First-principles data

| Formula | Symmetry | Theory | Remark | Result | experimental value |
|---|---|---|---|---|---|
| B2 YMg | - | vdW-DF2 | - | single-crystal elastic constant C33 50.4 GPa; single-crystal elastic constant C44 35.5 GPa; single-crystal elastic constant C66 35.5 GPa | C44 = 39 GPa |
| cubic trizirconium tetranitride | - | PBE | - | atomic volume 11.2 Å³/atom | volume = 10.94 Å³/atom (diffraction) |
| HoIr2 | Fd-3m | vdW-DF2 | - | atomic volume 19.4 Å³/atom | volume = 17.51 Å³/atom (diffraction) |
| hexagonal nickel sulphide | - | optB88-vdW | - | effective isotropic shear modulus μ 15.5 GPa; isotropic Young's modulus 44.7 GPa; orientation-averaged Poisson's ratio 0.445; single-crystal elastic constant C11 171 GPa; single-crystal elastic constant C12 138 GPa; single-crystal elastic constant C13 98.7 GPa | - |
| B12 Ga3 I1 K3 S12 Sm1 | P6322, #182 | r2SCAN+D3 | - | E_form -0.93 eV/atom | - |
| Na2Ga2GeS6 | Fdd2 | optB88-vdW | - | a-axis length 12.690 Å; lattice constant b 22.707 Å; cell parameter along the c axis 7.242 Å | a = 12.405, b = 22.73, c = 7.274 Å (293 K, diffraction, on the paper's own axes) |
| TiCl4 | P21/c | PET-OMATPES (a learned potential that was trained on r2SCAN), at its own relaxed structure and not DFT's | - | E_form -1.82 eV/atom | - |
| LaPt intermetallic | Cmcm, #63 | optB86b-vdW | - | atomic volume 24.9 Å³/atom | - |
| niningerite (magnesium monosulfide) | - | HSE06 | - | bulk modulus K 80 GPa | bulk modulus = 78.9 GPa (powder, high-pressure equation of state) |
| t-sodium tetrathioantimonate | - | HSEsol | - | atomic volume 22.7 Å³/atom | volume = 23.39 Å³/atom (diffraction) |
| titanium tin carbide MAX phase | P63/mmc, #194 | r2SCAN, at 300 K with vibrations | - | atomic volume 15.0 Å³/atom | - |
| CdCl2-type NiCl2 | R-3m | HSE06 | - | static dielectric constant κ 4.7 | - |
| elpasolite caesium silver bismuth chloride | - | HSEsol | - | single-crystal elastic constant C33 47.2 GPa; single-crystal elastic constant C44 8.2 GPa; single-crystal elastic constant C66 8.2 GPa | C44 = 8.6 GPa (give or take 1, at 293 K, by Brillouin light scattering, on a single crystal) |
| cesium silver vanadium sulfide (Cs2AgVS4) | Fddd, #70 | vdW-DF2 | - | E_form -1.16 eV/atom | - |
| LaTi2Al20 intermetallic | Fd-3m, #227 | vdW-DF3-opt2 | - | magnetic moment per atom 0.00 μB per atom | - |
| hexagonal tungsten monocarbide | - | optB88-vdW | - | E_form -0.19 eV/atom | formation enthalpy = -40.2 kJ/mol (298 K) |
| NaCl (common salt) | - | r²SCAN | - | NAC-corrected ω_max at Γ 260 1/cm; longitudinal optical phonon frequency at the Γ point 260 1/cm | zone-centre LO phonon = 265 cm⁻¹ |
| Heusler Pd2HfGa | - | BEEF-vdW | - | a-axis length 6.457 Å | - |
| L12 trinickel silicide | - | optB86b-vdW | - | a-axis length 3.487 Å | a = 3.5 Å (L1_2) |
| Ir2S3 | Pbcn | AM05 | - | a-axis length 8.413 Å; lattice constant b 5.985 Å; cell parameter along the c axis 6.108 Å | - |
| anatase (titanium(IV) oxide) | - | RPBE | - | E_form -2.88 eV/atom | formation enthalpy = -941.4 kJ/mol (anatase, 298 K) |
| tetragonal sodium tetrathiophosphate | P-421c, #114 | PBE | the highest of several in any direction | longitudinal optical phonon frequency at the Γ point 541 1/cm | - |
| pyrite-type manganese ditelluride | - | PBE | - | spin moment per Mn atom 3.19 μ_B | ordered moment = 4.28 μB (for Mn, 4 K, neutron diffraction) |
| hcp elemental cadmium | P63/mmc, #194 | PBE+D3 | - | a-axis length 2.998 Å; cell parameter along the c axis 5.461 Å | a = 2.98, c = 5.63 Å (hcp, 298 K) |